Calculated properties

Within MS1, rhombohedral WAl5 (space group R-3c, no. 167) is found to have a DOS near EF (about ±0.4 eV) of 0.264 states/eV per atom. Within OFR2, monoclinic Sc5Nb2O12 (space group C2/m, no. 12) (-1.5% biaxial strain in the (100) plane) is found to have a DOS near EF (about ±0.4 eV) of 0.058 states/eV per atom. monoclinic TiTeSe (space group Cm, no. 8) was studied in HSE06+D3(BJ), where its DOS near EF (about ±0.4 eV) equals 0.257 states/eV per atom and its TiTe2–TiSe2 mixing energy (P-3m1 endmembers as reference) equals 16.18 meV atom⁻¹. Within DFT (r2SCAN), orthorhombic Sr2MoH2 (space group Fmmm, no. 69) is found to have a DOS near EF (about ±0.4 eV) of 0.422 states/eV per atom, a spin polarization around the Fermi energy of -23.94 % and a max. Γ phonon freq. (computed cell) of 986.9 1/cm. Within rev-vdW-DF2, Ca2HfZrSb4 (space group P2/m) is found to have a DOS near EF (about ±0.4 eV) of 0.253 states/eV per atom. Within MS0, B2 RuHf is found to have a DOS near EF (about ±0.4 eV) of 0.218 states/eV per atom. Within optB88-vdW, Sr6Ag3Al2Sn (space group C2) is found to have a DOS near EF (about ±0.4 eV) of 0.785 states/eV per atom. orthorhombic HfTi2V6Mn3 (space group Immm, no. 71) was studied in DFT (r2SCAN), where its DOS near EF (about ±0.4 eV) equals 0.978 states/eV per atom. CaEu2Zn2Ga (space group I4mm) was studied in DFT (r2SCAN), where its DOS near EF (about ±0.4 eV) equals 1.674 states/eV per atom, its spin polarization around the Fermi energy equals 65.38 %, its largest local spin magnetic moment μ_spin equals 6.925 μ_B and its Ca3Zn2Ga–Eu3Zn2Ga mixing energy (P4/mmm endmembers as reference) equals -5.271 meV atom⁻¹. When MnB2 (P6/mmm) is measured, the ordered moment is 2.6 μB (powder, for Mn, neutron diffraction). Within r2SCAN+SOC, AlB2-type manganese diboride is found to have a DOS near EF (about ±0.4 eV) of 0.143 states/eV per atom, a largest local spin magnetic moment μ_spin of 3.037 μ_B and a highest atom-resolved orbital moment mL in absolute value of 0.005 μ_B. Within LDA (VWN), Ti8ZnCd (space group Cmmm) is found to have a DOS near EF (about ±0.4 eV) of 1.289 states/eV per atom. orthorhombic CuIr3 (space group Cmmm, no. 65) was studied in r2SCAN+rVV10, where its DOS near EF (about ±0.4 eV) equals 1.255 states/eV per atom.